First-principles data

- AlNaRh6Si3 (P-6m2): r2SCAN net magnetization 0.0 μB per atom
- K3NiO3 (C2/m): r2SCAN+rVV10 crystal density 3.13 g cm⁻³, formation energy ΔEcp relative to the most competing phases -32 meV per atom, cohesive energy of the solid 3.71 eV/atom
- orthorhombic B2Mo2Ni: r2SCAN calculated E_gap 0.0 eV; vs expt.: band gap 0 eV (metallic, no gap)
- α-O4SiZn2: r2SCAN average volume per atom 12 A^3/atom; vs expt.: volume 12.46 Å³/atom (diffraction)
- Ge5Ir4Os2Ta5 (I-4): PBE heat of formation -0.4 eV/atom
- C2TaV2 (Cmcm): r2SCAN crystal density 9.42 g cm⁻³, formation energy ΔEcp relative to the most competing phases 169 meV per atom, cohesive energy of the solid 7.00 eV/atom, D(EF) 0.52 per eV per atom
- O2Os (P-31m): PBEsol crystal density 11.88 g cm⁻³, D(EF) 0.82 per eV per atom; vs expt.: O2Os (P42/mnm): density 11.37 g/cm³ (294.55 K, brown form)
- F2La4O6 (Pmm2): r2SCAN crystal density 5.71 g cm⁻³, cohesive energy of the solid 6.47 eV/atom